{"formula": "Pd₁₃Si₂", "sg": "P-1", "case": "(010) facet, 12.0 Å slab", "xc": "r²SCAN", "E_vac − EF [eV]": 4.71}
{"formula": "distrontium copper trioxide", "sg": "Immm", "case": "substitutional carbon impurity at the oxygen site (CO) (next to 2 Cu), dopant: C, 6.67%", "xc": "BEEF-vdW", "average DOS within approximately ±0.4 eV of the Fermi level [states/eV per atom]": 0.240}
{"formula": "Ta4Co5", "sg": "I4/mmm", "case": "(100) surface, 16.0 Å film", "xc": "WC", "average DOS within approximately ±0.2 eV of the Fermi level [states/eV per atom]": 0.945}
{"formula": "SnSeTe", "sg": "Pnma", "case": "(010) facet, 8.1 Å slab", "xc": "r²SCAN", "remark": "doubtful: it includes the strain energy of another functional's geometry", "surface formation energy [J/m^2]": 0.20}
{"formula": "LiSr₃IrO₆", "sg": "R-3c", "case": "substitutional barium impurity at the strontium site (BaSr), 1 of 12 replaced", "xc": "HISS", "average DOS within approximately ±0.4 eV of the Fermi level [states/eV per atom]": 0.000, "total magnetic moment per cell [μ_B]": 8, "maximum spin magnetic moment on a single atom [μ_B]": 1.092}
{"formula": "Cs₂AgAuCl₂Br₄", "sg": "I4/mmm", "case": "(100) facet, 7.5 Å slab", "xc": "HSE06", "calculated lowest direct band-gap energy E_dir [eV]": 2.444}
{"formula": "Ti₂TaNb₈", "sg": "C2/m", "case": "(001) facet, 12.3 Å slab", "xc": "PET-OMat-S (machine-learned potential)", "surface formation energy [J/m^2]": 2.05}
{"formula": "Mo₂VReTe₈", "sg": "Pmm2", "xc": "MS-PBEl", "average DOS within approximately ±0.4 eV of the Fermi level [states/eV per atom]": 0.372, "DOS spin polarization near EF [%]": -11.78, "maximum spin magnetic moment on a single atom [μ_B]": 1.098}
{"formula": "HgAlSCl", "sg": "P3m1", "xc": "GGA-PBEsol", "remark": "doubtful: it relaxed to a cell whose proportions differ from the given one's by over 8%", "lowest Γ-point phonon frequency excluding acoustic modes (imaginary reported as negative) [cm^-1]": 18.74}
{"formula": "Cd₅HgTe₆", "sg": "P1", "case": "substitutional bismuth impurity at the cadmium site (BiCd) (site 4 of 5), 1 of 10 replaced", "xc": "PBEsol+D3", "remark": "doubtful: it includes the strain energy of another functional's geometry", "substitution energy E_sub [eV]": 1.91}
{"formula": "Cd2HgS2Se", "sg": "Cmc21", "xc": "HISS", "calculated band gap Eg [eV]": 1.77}
{"formula": "NbIr₃", "sg": "P6₃/mmc", "xc": "MACE-MPA-0 (machine-learned potential)", "mean atomic volume [A^3/atom]": 15.1, "lab value": "NbIr3 (Pm-3m): volume 14.75 Å³/atom (diffraction)"}
{"formula": "CsKLi2Cd2O4", "sg": "Cm", "xc": "r²SCAN", "electron effective mass m* [m_e]": 0.38}
{"formula": "Cs₂TeOF₄", "sg": "Cmcm", "case": "substitutional antimony impurity at the tellurium site (SbTe), 1 of 4 replaced", "xc": "HLE17", "total magnetic moment per cell [μ_B]": 1, "maximum spin magnetic moment on a single atom [μ_B]": 0.302}
{"formula": "Lu2Zr2O7", "sg": "C2/m", "case": "(010) surface, 9.2 Å film", "xc": "HISS", "VBM depth below vacuum [eV]": 7.70}
{"formula": "lime (calcia)", "xc": "WC", "calculated largest energy gap near the Fermi level [eV]": 3.555, "calculated electronic gap between occupied and empty levels [eV]": 3.555, "lab value": "band gap 7.09 eV (rock-salt)"}